At the rev-vdW-DF2 level, As₂TeS₂ in C2/m shows a mean atomic volume of 24 Å³/atom.
According to r2SCAN+rVV10, the difluorophosphoric anhydride(100) surface in Pcca has a surface formation energy of 0.1 J m⁻².
At the PBEsol+Gutzwiller level, Cu₃MoSe₄ in P4̄3m shows a mass enhancement in the Gutzwiller approximation of 1.04, a T-linear electronic heat capacity coefficient per formula unit within the Gutzwiller approximation (GA) of 20.2 mJ/(mol K²) and an RMS local magnetic moment along one axis on the most magnetic site (Gutzwiller approximation) of 1.74 Bohr magnetons.
At the optB86b-vdW level, Ag2HgSnTeSe3 in Cm shows a density of 6.34 g/cm^3 and an E_hull (compound itself excluded from the hull) of 57 meV atom⁻¹.
At the r2SCAN level, the MnAlB(111) surface in C2/m shows an electron work function of 4.3 eV.
At the r2SCAN+rVV10 level, HfZr₃Se₆ in C2/m shows an elastic shear modulus of 44 GPa and a Young's modulus of 111 GPa.
At the r2SCAN level, the (151) surface of Mn2Fe3Al in Cmmm shows an electron work function of 4.3 eV.
According to r2SCAN, strontium hydroxide fluoride in P2₁/m has a bulk modulus B of 55 GPa.
According to PBEsol+DMFT at 600 K, paramagnetic, Mg₄VO₅ in C2/m (double counting: following, bands: pbesol, kelvin: 600) has a DMFT band gap in the paramagnetic phase of 3.06 eV, a max. long-lived local moment mz (DMFT, PM phase) of 2.91 Bohr magnetons and a max. local √⟨m_z²⟩ (DMFT) of 2.98 Bohr magnetons.
According to r2SCAN, FeCoSi in Pnma has a largest atomic magnetic moment of 2.66 Bohr magnetons, a μ_0M_s of 1.03 T, a magnitude of the spin polarization at the Fermi level of 9 % and an energy advantage of parallel spin alignment over the best alternative arrangement of 78 meV per magnetic atom.
At the r2SCAN level, the marcasite iron disulphide(210) surface in Pnnm (no spin) shows a surface formation energy of 1.5 J m⁻².
According to HSE06, Y3CoO6 in Cmc21 has a theoretical min. direct gap of 3.33 eV.
At the r2SCAN level, MgCr₂B₂ in I4/mmm shows a formation energy of 0.0 eV atom⁻¹.
According to r2SCAN, LiNb2O5 in P1 has a formation energy of -2.7 eV atom⁻¹.
According to r2SCAN, the Ti₃GeO₈(101) surface in C222 has an IP of 7.4 eV.
When Na2S (Fm-3m) is measured, the density is 1.856 g/cm³ (293 K) and the cohesive energy is 2.94 eV per atom (heats of formation). At the r2SCAN level, Na2S in P63/mmc shows a density of 2.15 g/cm^3, an E_hull (compound itself excluded from the hull) of 97 meV atom⁻¹ and an E_coh per atom of 2.88 eV atom⁻¹.
According to r2SCAN+rVV10, In8SbAs7 in F-43m has a bulk modulus B of 58 GPa.
According to r2SCAN, the (001) surface of YCo2B2 in I4/mmm (no spin) has an electron work function of 2.2 eV.
At the r2SCAN level, the (10-10) surface of Ti5CuSb3 in P63/mcm shows a surface formation energy of 1.2 J m⁻².
According to r2SCAN, the (001) surface of Nb4V2Si5 in Ibam has an electron work function of 3.9 eV.
At the r2SCAN+U with spin-orbit coupling level, FeAsO₃ in Pnma shows a spin canting angle of 0.50 ° and a weak ferromagnetic moment per magnetic atom of 0.044 Bohr magnetons.
When CaZnSi2O6 (C2/c) is measured, the volume is 11.18 Å³/atom (diffraction). According to r2SCAN, petedunnite (CaZnSi2O6) in C2/c has a mean atomic volume of 11 Å³/atom.
At the r2SCAN level, the ErMg₃Ni₈(0001) surface in R3m (no spin) shows a surface formation energy of 1.8 J m⁻².
According to r2SCAN, Fe₄Ni₁₅Rh in P4/mmm has a net magnetic moment μ of 1.2 μB/atom.